DFT results

## zinc-blende cadmium sulfide [F-43m, no. 216]
DFT (LDA) results
orientationally averaged effective hole mass (harmonic average): 0.248 mₑ
measured: CdS (phase not stated): hole mass 0.8 m_e (weighted average)

## KLaTe2 [R-3m, no. 166]
LAK results
orientationally averaged effective hole mass (harmonic average): 0.544 mₑ

## ZnTe (zinc telluride) [F-43m, no. 216], under biaxial strain of -1.2% in the (001) plane
DFT (LDA) results
orientationally averaged effective hole mass (harmonic average): 0.170 mₑ
measured: unstrained ZnTe (F-43m): hole mass 0.68 m_e

## GaAl2N3 [I4/mmm, no. 139], uniaxial [100] strain of +1%
DFT-PBEsol results
orientationally averaged effective hole mass (harmonic average): 0.717 mₑ
strain energy: 1.201 meV/atom
uniaxial stress (+ tensile, − compressive): 4.708 GPa

## NaCl-type rubidium iodide
GLLB-SC results
orientationally averaged effective hole mass (harmonic average): 1.301 mₑ

## CsNaS [P4/nmm, no. 129], under 1.5 GPa
DFT (LDA) results
orientationally averaged effective hole mass (harmonic average): 1.171 mₑ

## zinc-blende ZnSe [F-43m]
DFT-PBEsol results
orientationally averaged effective hole mass (harmonic average): 0.218 mₑ
Voigt–Reuss–Hill shear modulus: 28.72 GPa
E_VRH: 75.23 GPa
C11: 89.62 GPa
C12: 54.05 GPa
measured: hole mass 0.6 m_e (zincblende), shear modulus 28.5 GPa (polycrystal), Young's modulus 69 GPa, C11 87.2 GPa (zinc blende), C12 48.8 GPa (298 K)

## zinc-blende CdTe [F-43m], +0.5% biaxial strain in the (001) plane
RPBE results
orientationally averaged effective hole mass (harmonic average): 0.162 mₑ
measured: unstrained CdTe (F-43m): hole mass 0.72 mₑ (of the heavy hole)

## antifluorite lithium telluride
DFT-PBEsol results
orientationally averaged effective hole mass (harmonic average): 0.450 mₑ
Voigt–Reuss–Hill shear modulus: 18.81 GPa
E_VRH: 45.87 GPa
C11: 48.13 GPa
C12: 16.77 GPa

## B2NP [P3m1, no. 156], under biaxial strain of -0.75% in the (0001) plane
DFT-r2SCAN results
orientationally averaged effective hole mass (harmonic average): 0.295 mₑ

## Ga2ScN3 [I-4m2, no. 119]
optB88-vdW results
orientationally averaged effective hole mass (harmonic average): 0.960 mₑ

## ordered Ga0.5In0.5N [I-42d, no. 122], lattice parameters set to ScInN2 values
DFT-r2SCAN results
orientationally averaged effective hole mass (harmonic average): 0.114 mₑ

## ZnAl2S4 [Fd-3m]
DFT-PBEsol results
orientationally averaged effective hole mass (harmonic average): 0.599 mₑ

## delafossite copper gallium oxide [R-3m, no. 166], uniaxial [0001] strain of +1.2%
DFT-PBEsol results
remark: doubtful
orientationally averaged effective hole mass (harmonic average): 1.244 mₑ

## antifluorite lithium selenide, under biaxial strain of +1.5% in the (001) plane
LDA+SOC results
orientationally averaged effective hole mass (harmonic average): 0.559 mₑ

## BN (boron nitride) [P-6m2, no. 187], under biaxial strain of -1.5% in the (0001) plane
optB88-vdW results
remark: doubtful
orientationally averaged effective hole mass (harmonic average): 0.913 mₑ

## B6P [R-3m], +1.2% biaxial strain in the (0001) plane
WC results
orientationally averaged effective hole mass (harmonic average): 0.706 mₑ
strain energy: 4.079 meV/atom
mean in-plane normal stress in the tension-positive convention: 6.184 GPa

## beta-cristobalite silica [I-42d, no. 122], under 8 GPa
DFT (LDA) results
orientationally averaged effective hole mass (harmonic average): 4.565 mₑ

## ordered Mg0.75Zn0.25O [Pm-3m, no. 221], under biaxial strain of -3% in the (001) plane
DFT-r2SCAN results
remark: doubtful
orientationally averaged effective hole mass (harmonic average): 0.846 mₑ

## KAg3Cl4 [Pm-3m, no. 221]
DFT-PBEsol results
orientationally averaged effective hole mass (harmonic average): 0.765 mₑ
Voigt–Reuss–Hill shear modulus: 10.64 GPa
E_VRH: 29.47 GPa
highest zone-center phonon frequency of the computed cell: 292.6 1/cm
ν_VRH: 0.385
longitudinal wave speed cL in a polycrystal: 3.468 km s⁻¹

## AlBAs2 [R3m, no. 160]
DFT-PBEsol results
orientationally averaged effective hole mass (harmonic average): 0.219 mₑ
Voigt–Reuss–Hill shear modulus: 59.45 GPa
E_VRH: 146.3 GPa
C11: 165.7 GPa
C12: 42.59 GPa

## NaPCO [R3m]
LAK results
orientationally averaged effective hole mass (harmonic average): 1.194 mₑ

## InB3N4 [P-43m, no. 215], under biaxial strain of +1.5% in the (001) plane
DFT-PBE results
orientationally averaged effective hole mass (harmonic average): 0.968 mₑ
strain energy: 5.092 meV/atom
mean in-plane normal stress in the tension-positive convention: 6.794 GPa

## CdMgSSe [R3m, no. 160]
PW91 results
orientationally averaged effective hole mass (harmonic average): 0.409 mₑ